DFT results

Rb3NaPa2Te6 (rubidium sodium protactinium telluride) in C2/m, #12 / r2SCAN+rVV10 / maximum local spin magnetic moment μ_spin within a sphere: 1.07 Bohr magnetons
elpasolite Cs2NaFeCl6 / r2SCAN+U+rVV10 / maximum local spin magnetic moment μ_spin within a sphere: 4.09 Bohr magnetons [measured: ordered moment = 3.4 μB (for Fe, 1.5 K, neutron powder diffraction)]
intermetallic ScZr3Co2 in Pmc2_1, #26 / r²SCAN / maximum local spin magnetic moment μ_spin within a sphere: 1.10 Bohr magnetons / mean spin-splitting energy over the uppermost 1 eV of the occupied bands: 0.033 eV / mean spin splitting ⟨ΔEs⟩ of the empty bands (lowest 1 eV): 0.026 eV / energy change from the most favourable altermagnetic order to the most favourable competing order: 1.4 meV per magnetic atom
intermetallic Ca2MnPt4Ga3 in P-4m2, #115 / r²SCAN / maximum local spin magnetic moment μ_spin within a sphere: 3.98 Bohr magnetons
Mg2CoIrP2 (magnesium cobalt iridium phosphide) in Ibam, #72 / r²SCAN / maximum local spin magnetic moment μ_spin within a sphere: 1.00 Bohr magnetons
intermetallic Ti2PdBi in P-3m1, #164 / r2SCAN+rVV10 / maximum local spin magnetic moment μ_spin within a sphere: 0.82 Bohr magnetons
intermetallic TiV2Ga in P4_2/mmc, #131 / r²SCAN / maximum local spin magnetic moment μ_spin within a sphere: 1.47 Bohr magnetons
NaMn2Al5O12 (sodium manganese aluminum oxide) in Pbam, #55 / r2SCAN+U / maximum local spin magnetic moment μ_spin within a sphere: 2.52 Bohr magnetons / energy change from the most favourable altermagnetic order to the most favourable competing order: -2.0 meV per magnetic atom
K2NaMoO4 (potassium sodium molybdenum oxide) in I-4, #82 / r2SCAN+U / maximum local spin magnetic moment μ_spin within a sphere: 0.40 Bohr magnetons
Pd2MoO6 (palladium molybdenum oxide) in P4_2/mnm, #136 / r²SCAN / maximum local spin magnetic moment μ_spin within a sphere: 0.36 Bohr magnetons
KMo2(P2O7)2 in P-1, #2 / r2SCAN+U / maximum local spin magnetic moment μ_spin within a sphere: 1.77 Bohr magnetons
intermetallic Fe3Zn4 in P6_3/m, #176 / r²SCAN / maximum local spin magnetic moment μ_spin within a sphere: 2.75 Bohr magnetons
Sr2Ag2F7 (strontium silver fluoride) in C2/m, #12 / r²SCAN / maximum local spin magnetic moment μ_spin within a sphere: 0.29 Bohr magnetons
SrFeF5 (strontium iron fluoride) in P2_1/c, #14 / r2SCAN+U / maximum local spin magnetic moment μ_spin within a sphere: 4.06 Bohr magnetons / energy change from the most favourable altermagnetic order to the most favourable competing order: -14 meV per magnetic atom
ScMnC2 (scandium manganese carbide) in P6_3/mmc, #194 / r²SCAN / maximum local spin magnetic moment μ_spin within a sphere: 2.51 Bohr magnetons
K3NpO4(O2)2 in P2_1/c, #14 / r²SCAN / maximum local spin magnetic moment μ_spin within a sphere: 0.33 Bohr magnetons / energy change from the most favourable altermagnetic order to the most favourable competing order: -0.3 meV per magnetic atom
2H-NbS2 in P6_3/mmc, #194 / r2SCAN+rVV10 / maximum local spin magnetic moment μ_spin within a sphere: 0.42 Bohr magnetons
Ca4PuSe5 (calcium plutonium selenide) in I4/mmm, #139 / r2SCAN+rVV10 / maximum local spin magnetic moment μ_spin within a sphere: 5.23 Bohr magnetons
marcasite-type MnSb2 in Pnnm, #58 / r²SCAN / maximum local spin magnetic moment μ_spin within a sphere: 3.55 Bohr magnetons / energy change from the most favourable altermagnetic order to the most favourable competing order: -87 meV per magnetic atom [measured: ordered moment = 2.7 μB (for Mn, 4 K, powder neutron diffraction)]
CuF3 (copper fluoride) in R-3c, #167 / r²SCAN / maximum local spin magnetic moment μ_spin within a sphere: 1.13 Bohr magnetons / mean spin-splitting energy over the uppermost 1 eV of the occupied bands: 0.020 eV / mean spin splitting ⟨ΔEs⟩ of the empty bands (lowest 1 eV): 0.009 eV / energy change from the most favourable altermagnetic order to the most favourable competing order: 45 meV per magnetic atom
CoRuO4 (cobalt ruthenium oxide) in P2_1/c, #14 / r2SCAN+U / maximum local spin magnetic moment μ_spin within a sphere: 2.83 Bohr magnetons / energy change from the most favourable altermagnetic order to the most favourable competing order: -13 meV per magnetic atom
NbVPt14 in P4/mmm / r²SCAN / maximum local spin magnetic moment μ_spin within a sphere: 1.36 Bohr magnetons
SrMnO2Cl in Cmcm, #63 / r2SCAN+U / maximum local spin magnetic moment μ_spin within a sphere: 3.20 Bohr magnetons
La3Cr2C6 (lanthanum chromium carbide) in P6_3/m, #176 / r²SCAN / maximum local spin magnetic moment μ_spin within a sphere: 2.15 Bohr magnetons / energy change from the most favourable altermagnetic order to the most favourable competing order: -25 meV per magnetic atom
VRhGe (vanadium rhodium germanide) in Pnma, #62 / r²SCAN / maximum local spin magnetic moment μ_spin within a sphere: 1.93 Bohr magnetons / energy change from the most favourable altermagnetic order to the most favourable competing order: -39 meV per magnetic atom
Rb2CuFeCl6 (rubidium copper iron chloride) in Fm-3m, #225 / r2SCAN+U / maximum local spin magnetic moment μ_spin within a sphere: 3.91 Bohr magnetons
MnPt2Sn4 in R-3m / r²SCAN / maximum local spin magnetic moment μ_spin within a sphere: 3.97 Bohr magnetons
SrAgF4 (strontium silver fluoride) in I4_1/a, #88 / r²SCAN / maximum local spin magnetic moment μ_spin within a sphere: 0.57 Bohr magnetons
MgVP2O7 in C2, #5 / r2SCAN+U / maximum local spin magnetic moment μ_spin within a sphere: 2.27 Bohr magnetons
TiCoRhAl in F-43m / r²SCAN / maximum local spin magnetic moment μ_spin within a sphere: 1.37 Bohr magnetons
intermetallic MnPt2Cu5 in Pbam, #55 / r²SCAN / maximum local spin magnetic moment μ_spin within a sphere: 3.98 Bohr magnetons / mean spin-splitting energy over the uppermost 1 eV of the occupied bands: 0.042 eV / mean spin splitting ⟨ΔEs⟩ of the empty bands (lowest 1 eV): 0.081 eV / maximal spin polarization P of the charge current: 6 % / energy change from the most favourable altermagnetic order to the most favourable competing order: 4.0 meV per magnetic atom
intermetallic Y3CoAu in C2/m, #12 / r²SCAN / maximum local spin magnetic moment μ_spin within a sphere: 0.97 Bohr magnetons